First-principles data

[DFT (PBEsol)] ordered Mg₀.₈Zn₀.₂O (space group C2/m): bulk modulus = 166 GPa
[RPBE] SnTiS₂Se₂ (space group P2/m): density of states at the Fermi level = 0.258 states/eV per atom
[DFT (PBEsol)] ZrGeSi (space group F222), (110) surface, t_film = 4.4 Å: density of states within about 0.4 eV of the Fermi level = 0.628 states/eV per atom
[DFT (PBE)] InKS₂ (space group R3̄m): volume = 25 Å³/atom [measured: InKS2 (C2/c): volume = 27.91 Å³/atom (diffraction)]
[optB86b-vdW] β-trisilicon tetranitride, Se substituting for N (Se_{N}) (site 1 of 2), 1/16 substitution: largest spin moment on one atom = 0.040 μB
[r2SCAN meta-GGA] WNbTe₄, Sb substituting for Te (Sb_{Te}) (next to 1 Nb and 2 W) in a sheet, +3% in-plane biaxial strain, 1 in 24 substituted: work function = 4.9 eV
[r2SCAN meta-GGA] Ba₂PCl (space group R3̄m): calculated smallest direct gap = 1.226 eV
[DFT (PBE)] Hf₂CN (space group P4/mmm): density = 13.09 g/cm³, mean distance to the nearest neighbour = 2.294 Å, mean distance from C to its 6 nearest neighbours = 2.299 Å, mean distance from N to its 6 nearest neighbours = 2.299 Å